{"formula": "Ni₅InP", "sg": "No. 123", "xc": "HSE06 hybrid DFT", "calculated bandgap [eV]": 0.00}
{"formula": "NaMgAsO₄", "sg": "No. 82", "case": "under 20 GPa", "xc": "r2SCAN+D3(BJ)-ATM+SOC", "calculated bandgap [eV]": 4.90}
{"formula": "LaRu₂SiAs", "sg": "No. 107", "case": "(001) plane strained biaxially by +1%, remaining dimensions unchanged", "xc": "r2SCAN meta-GGA", "calculated bandgap [eV]": 0.00}
{"formula": "Mo₂AlRh", "sg": "No. 123", "xc": "HSE06 hybrid DFT", "calculated bandgap [eV]": 0.00}
{"formula": "Zr3ZnN", "sg": "Pm-3m", "case": "on the lattice of Ti3ZnN", "xc": "DFT (PBEsol)", "calculated bandgap [eV]": 0.00}
{"formula": "ZrTi3N2S2", "sg": "P3m1", "xc": "HSE06 hybrid DFT", "calculated bandgap [eV]": 0.00}
{"formula": "Ca₃GaN", "sg": "No. 221", "xc": "rev-vdW-DF2", "calculated bandgap [eV]": 0.00}
{"formula": "HfAgZn2", "sg": "F-43m", "xc": "rSCAN", "calculated bandgap [eV]": 0.00}
{"formula": "Mg₄CdZnSe₆", "sg": "No. 10", "xc": "HISS", "calculated bandgap [eV]": 1.92}
{"formula": "RbIO₃ (rubidium iodate)", "sg": "No. 160", "case": "same cell size and shape as KIO₃", "xc": "HSE06 hybrid DFT", "calculated bandgap [eV]": 3.69, "lab value": "unstrained RbIO3 (R3m): band gap 4.0 eV (powder)"}
{"formula": "ordered Zn₀.₇₅Cd₀.₂₅SbP", "sg": "No. 1", "xc": "SG4", "calculated bandgap [eV]": 0.00}
{"formula": "K₂MgH₃F", "sg": "No. 71", "case": "under 4.5 GPa", "xc": "r2SCAN meta-GGA", "calculated bandgap [eV]": 4.33}
{"formula": "BaLuO₆Br", "sg": "No. 149", "case": "under 9 GPa", "xc": "DFT (PBEsol)", "remark": "doubtful: two programs disagree under PBEsol", "calculated bandgap [eV]": 1.17}
{"formula": "Rb₂ZnCl₄ (rubidium tetrachlorozincate)", "sg": "No. 139", "xc": "B3LYP", "calculated bandgap [eV]": 4.97}
{"formula": "Mg2Zn2S3Te", "sg": "R3m", "xc": "M05", "calculated bandgap [eV]": 2.20}
{"formula": "MgAg2SiSe4", "sg": "I-42m", "xc": "HSE06 hybrid DFT", "calculated bandgap [eV]": 1.78}